SevenNet-l3i5 (machine-learned potential) gives InGa4As5 (I-4m2) (remark: without LO-TO splitting) a highest zone-center phonon frequency of 239 cm⁻¹. DFT (PBEsol) predicts that D022 TiAl3 (I4/mmm) has a density of states within about 0.2 eV of the Fermi level of 0.433 states/eV per atom and a mean Fermi velocity of 4.629 10⁵ m/s. DFT (PBEsol) gives a two-dimensional (2D) nanosheet of WSSe (-0.8% biaxial strain in its plane) an energy relative to the unstrained cell of 2.162 meV/atom and a mean in-plane stress, positive in tension of -1.395 N/m. PBE+D3(BJ) predicts that CaIn2Si2 (P4mm) (+0.5% uniaxial strain along [001]) has a volume of 27.5 Å³ per atom. DFT (PBE) predicts that KRbCd2O3 (R-3m) (at 3 GPa) has a change in volume of -19.64 %. revPBE gives h-ScN (P63/mmc) a formation energy of -1.91 eV per atom. As measured, ScN (Fm-3m) has a formation enthalpy of -68 kcal/mol (298 K). SevenNet-0 (machine-learned potential) gives Sr2CuAsO6 (Fm-3m) a volume of 11.8 Å³ per atom. r2SCAN+SOC predicts that CsLi3S2 (P-3m1) (+2% biaxial strain in the (0001) plane) has a mean electron effective mass of 0.44 electron masses. DFT (PBEsol) gives Ag6Cl5I (Cmmm) a mean electron effective mass of 0.23 electron masses. DFT (PBEsol) gives VTiCN (R3m) (-2% uniaxial strain along [1-100]) a lattice constant a of 2.905 Å, a lattice constant c of 14.57 Å, a density of 5.770 g/cm³, a mean distance to the nearest neighbour of 2.051 Å, a shortest distance from Ti to its first shell of neighbours of 2.079 Å and a longest distance from Ti to its first shell of neighbours of 2.111 Å. PET-MAD-S 1.6 (machine-learned potential) gives β-TaNO (-3% biaxial strain in the (001) plane) a volume of 10.3 Å³ per atom. When unstrained TaNO (P21/c) is measured, the volume is 10.66 Å³/atom (diffraction). rSCAN gives Pt3S4Se2 (P-3m1) (remark: doubtful) a density of states within about 0.2 eV of the Fermi level of 0.117 states/eV per atom. PET-OMat-S (machine-learned potential) predicts that PrVO2S (P4/mmm) has a volume of 15.3 Å³ per atom. RPBE gives LaAlO3 (I4/mcm) (+3% uniaxial strain along [001]) an energy relative to the unstrained cell of 6.158 meV/atom and a uniaxial stress, positive in tension of 6.119 GPa. DFT (PBE) predicts that Al3B5C (Amm2) (-3% biaxial strain in the (001) plane) has a volume of 8.3 Å³ per atom. r2SCAN meta-GGA gives KAlSTe (Pmm2) (at 1.5 GPa) a volume of 30.8 Å³ per atom.